Calculated properties

With DFT (PBE), we obtain for Si2N2O in Cmc2_1, #36 (+1% axial strain along [001] at fixed cross-section) a mean nearest-neighbor separation of 1.680 Å, a minimum first-shell distance around O of 1.640 Å and a longest O bond length in the first coordination shell of 1.640 Å.

Calculations on NiAs-type MgTe in P6_3/mmc, #194 with r2SCAN meta-GGA yield an electron effective mass m* of 0.29 mₑ.

Calculations on delta-MoN in P6_3mc, #186 (under 10 GPa) with DFT-LDA yield a cell volume per atom of 9.4 Å³ per atom. As measured, MoN (P63mc) at ambient pressure has a volume of 10.01 Å³/atom (diffraction).

Calculations on rock-salt ScN in Fm-3m with AM05 yield a D(E) averaged from about 0.2 eV below to about 0.2 eV above EF of 0.030 states/eV per atom.